Within DFT (PBEsol), L12 AuCu₃ [Pm-3m, no. 221] is found to have a formation energy of -0.05 eV/atom. As measured, it has a formation enthalpy of -28.45 kJ/mol (quoted from Orr).
Se substituting for Te in a sheet of WTe2 (1 in 24) was studied in hybrid DFT (HSE06), where its calculated largest Eg near the Fermi energy equals 1.748 eV and its calculated HOMO-LUMO gap equals 1.748 eV.